We ran PET-OMat-S (machine-learned potential) on CdFeSeTe (R3m, No. 160) (remark: not the ground state) and found that its atomic volume is 29.0 Å^3/atom.
We ran r2SCAN on CaF2-type NiSi2 (-4.5% [001] uniaxial strain, lateral dimensions fixed) and found that its average DOS within approximately ±0.2 eV of the Fermi level is 0.254 states/eV per atom and its Fermi-surface average of v_F is 6.392 10⁵ m/s.
When α-MoTe2 is calculated with vdW-DF-cx, the directionally averaged hole effective mass (harmonic mean) is 1.354 m_e.
We ran PBEsol on Mn2ZrSnO6 (R3, No. 146) and found that its formation enthalpy is -2.09 eV/atom.
We ran LAK on Ta2Se5 (Pmmn) (remark: doubtful: it includes the strain energy of another functional's geometry) and found that its formation enthalpy is -0.57 eV/atom.
When Ag2HgI4 (I-4, No. 82) is calculated with PET-OMat-S+D3(BJ) (machine-learned potential), the atomic volume is 36.0 Å^3/atom. Measurements on Ag2HgI4 (I-4) find a volume of 36.01 Å³/atom (diffraction).
We ran MACE-MPA-0 (machine-learned potential) on Al4GeO8 (C2/m, No. 12) and found that its Voigt–Reuss–Hill shear modulus is 95.39 GPa, its modulus of elasticity (Hill average) is 241.0 GPa, its Poisson's ratio (Voigt–Reuss–Hill average) is 0.263, its longitudinal sound velocity v_l (polycrystalline) is 8.769 km/s, its shear sound speed (polycrystalline) is 4.971 km/s and its elastic Debye temperature θ_D is 758.6 K.
When TaRuIrCo (Pmmm, No. 47) (+2.4% axial strain in the [010] direction) is calculated with PET-OMat-S (machine-learned potential), the atomic volume is 14.2 Å^3/atom.
When MnFe3Ni4 (P2/m) (+0.75% biaxial strain in the (001) plane) is calculated with PBEsol, the average DOS within approximately ±0.2 eV of the Fermi level is 0.937 states/eV per atom, the spin polarization near the Fermi level is 4.87 %, the largest local magnetic moment (spin contribution) is 2.534 Bohr magnetons, the E_strain is 1.388 meV atom⁻¹ and the average in-plane stress (σ_xx + σ_yy)/2 (tensile > 0) is 3.101 GPa.
When MgSnSSe (P-6m2) (at 6 GPa) is calculated with rev-vdW-DF2, the ΔV/V_0 is -17.44 %.
When MoSSe (P-6m2, No. 187) is calculated with LDA, the calculated band gap E_g is 0.68 eV. Experimentally, MoSSe (P3m1) has a band gap of 1.96 eV (film, 1 layer, 13 K, scanning tunnelling spectroscopy).
When CsNi2P6O18 (C2/m, No. 12) is calculated with PBE+U, the lattice parameter a is 12.85 Å, the cell length b is 12.91 Å, the lattice parameter c is 5.141 Å and the cell angle beta (conventional cell) is 111.1 °.
When ScAlO3 perovskite (Pnma, No. 62) (ε_biax = +0.75% in the (010) plane) is calculated with PBEsol, the atomic volume is 9.4 Å^3/atom. In the lab, unstrained ScAlO3 (Pnma) shows a volume of 9.30 Å³/atom (293 K, diffraction).
We ran PBEsol on NaCl-type SrTe (ε_biax = -1.2% in the (111) plane) and found that its lowest optical-branch frequency at the BZ center (negative for an imaginary mode) is 121.9 cm^-1, its ⟨ε_∞⟩ is 6.264, its orientationally averaged refractive index in the long-wavelength limit is 2.503 and its refractive index difference n_e − n_o is 0.006. When unstrained SrTe (Fm-3m) is measured, the refractive index is 2.41 (at 589 nm).
When MgTiCo6C2 (P4/mmm, No. 123) (+1% axial strain in the [100] direction) is calculated with vdW-DF2 (remark: doubtful: the average over energy may be far from the value at the Fermi level itself, and can even change the other way), the average DOS within approximately ±0.2 eV of the Fermi level is 0.433 states/eV per atom.
When K3Mn6O13 (C2/m, No. 12) is calculated with r2SCAN, the largest local magnetic moment (spin contribution) is 3.160 Bohr magnetons.